Computed values

Formula, Space group, System, Theory, Remark, Result, experimental value
Ga₅P₃As₂, R3m, -, DFT (PBE), without LO-TO splitting, top zone-centre optical mode 361 cm⁻¹, -
Sn₂AsI, R-3m, under 6 GPa, DFT-LDA, -, a-axis length 4.075 angstrom; unit-cell edge length c 21.61 angstrom; crystallographic density Dx 7.044 g cm⁻³; average nearest-neighbor distance 2.875 angstrom; smallest first-neighbour distance of tin 2.775 angstrom; longest Sn bond length in the first coordination shell 2.775 angstrom, -
Sr2ZrHfO6, P4/mbm, -, DFT (PBE), doubtful: it includes the strain energy of another functional's geometry, total energy with respect to the I4/m-ordered phase 0.354 meV/atom, -
Ru3Rh, Pmm2, -, DFT (PBEsol), -, mean atomic volume 13.4 Å3/atom, -
SnSi₃C₄, P3m1, under biaxial strain of -3% in the (0001) plane, DFT (PBEsol), -, a-axis length 3.099 angstrom; unit-cell edge length c 10.63 angstrom; crystallographic density Dx 4.713 g cm⁻³; average nearest-neighbor distance 1.893 angstrom; smallest first-neighbour distance of silicon 1.839 angstrom; longest Si bond length in the first coordination shell 1.898 angstrom, -
Ge₃Si, P3m1, -, DFT (PBEsol), without LO-TO splitting, top zone-centre optical mode 397 cm⁻¹, -
NiSnP₂O₈, C2/m, -, DFT-LDA, -, mean atomic volume 10.6 Å3/atom, -
LiScBi₂O₇, C2, -, SevenNet-0 (machine-learned potential), without LO-TO splitting, top zone-centre optical mode 604 cm⁻¹, -
MgZn₅O₆, P31m, "(10-10) biaxial strain, ε∥ = +2%, ε⊥ = 0", PBE0@PBE, -, theoretical energy band gap 3.44 eV, -
As₂TaNb₃Ge₄Sb₂, I4mm, -, SevenNet-l3i5 (machine-learned potential), -, c44 70.61 GPa; Poisson's ratio from the Hill-averaged bulk and shear moduli 0.318; longitudinal wave velocity of the polycrystalline aggregate 5.253 km/s; S-wave velocity of the polycrystalline material 2.716 km/s; Debye temperature derived from elastic moduli 342.7 K, -
Tl₃BiCl₆, Fm-3m, -, DFT-LDA, -, reciprocal of the direction-averaged inverse hole effective mass 0.100 m₀, -
TiO2, Fd-3m, -, r2SCAN+D3(BJ)-ATM, -, mean atomic volume 24.1 Å3/atom, TiO2 (P42/mnm): volume 10.41 Å³/atom (diffraction)
Ga₄NP₂As, Amm2, under 8 GPa, DFT (PBE), -, electronic density of states near the Fermi level (within about 0.2 eV) 0.079 states/eV per atom, -
NbW₂MoSe₈, P-6m2, -, DFT (PBE), -, electronic density of states near the Fermi level (within about 0.4 eV) 0.214 states/eV per atom, -
HfZrNb2O8, I-4, -, DFT-LDA, -, formation energy per atom -3.39 eV atom⁻¹, -
yttrium orthoaluminate, Imma, -0.75% [100] uniaxial strain, DFT (r2SCAN), doubtful, reciprocal of the direction-averaged inverse hole effective mass 0.997 m₀, -